Calculated properties

When a neutral As vacancy in rock-salt AlAs in Fm-3m (54-atom cell, Al-rich) is calculated with r2SCAN (remark: doubtful), the defect formation energy is 0.60 eV.

When a (010)-oriented surface of GeSi2N4 in P21/m (5.9 Å thick) is calculated with PBE+D3, the calculated smallest direct gap is 1.643 eV.

When a neutral Sn vacancy in Ba2ZrSnO6 in Fm-3m (40-atom cell) is calculated with PBEsol (remark: doubtful: the moment doesn't fit the electron count, so bands are partly filled on this k-mesh), the calculated widest gap near the Fermi level is 3.278 eV and the calculated gap between filled and empty levels is 0.000 eV. Experiment gives undoped BaZr0.5Sn0.5O3 (alloy, Pm-3m) a band gap of 4.2 eV (UV-vis diffuse reflectance at room temperature).

When orthorhombic MgSiN2 in Pna21 is calculated with PBE+D3 (remark: doubtful: it includes the strain energy of another functional's geometry), the energy of formation is -1.28 eV/atom.

When the (010) surface of TaNbAl6 in C2/m (7.7 Å film) is calculated with r2SCAN, the work function is 4.39 eV.

We ran PBEsol+D3 on the (110) surface of rutile ZnF2 in P42/mnm (13.6 Å film) and found that its electron affinity is 4.77 eV.

We ran HSE06@PBE on a 2D sheet of SnO2 in P63mc (2 ML) (remark: doubtful) and found that its electron affinity is 5.65 eV. In experiments on SnO2 (P42/mnm), the electron affinity is 4.8 eV.

We ran GLLB-SC on a 2D sheet of ZnSiCl6 and found that its calculated band gap is 6.49 eV.

When a neutral vacant carbon site in TiNb3C2N2 in P-6m2 (32-atom supercell, elemental reference states) is calculated with PET-MAD-S 1.6 (machine-learned potential), the defect formation energy is 0.95 eV.

We ran WC on WMoSi4 in Cmme (remark: doubtful: it includes the strain energy of another functional's geometry) and found that its energy of formation is -0.49 eV/atom.

When zinc at the gallium position in CuGaSe2 in P-4m2 (1/8 substitution) is calculated with PBEsol, the lattice constant a is 3.915 Å, the lattice constant c is 5.582 Å, the mean distance from the doped site to its 4 nearest neighbours is 2.440 Å and the change in volume per atom is -0.431 %.

We ran PET-OMat-S+D3(BJ) (machine-learned potential) on a 2D sheet of HfSn2S6 in C2/m (1 monolayer) and found that its cleavage energy is 0.33 J/m2.

When zinc at the cadmium position in CaCd2P2 in P-3m1 (1/12 substitution) is calculated with PBEsol, the lattice constant a is 4.230 Å, the lattice constant c is 6.916 Å, the mean distance from the doped site to its 7 nearest neighbours is 2.766 Å and the change in volume per atom is -1.166 %.

We ran PBE on Zn substituting for In (6-fold site) in AgIn5S8 in F-43m (20% Zn) and found that its density of states within about 0.4 eV of the Fermi level is 0.323 states/eV per atom.

We ran PBE on a 2D sheet of MnPtSe4 and found that its net moment is 0.50 μB/atom.

When Nb5VN3 in Cm is calculated with PET-OMat-S (machine-learned potential), the energy of formation is -0.88 eV/atom.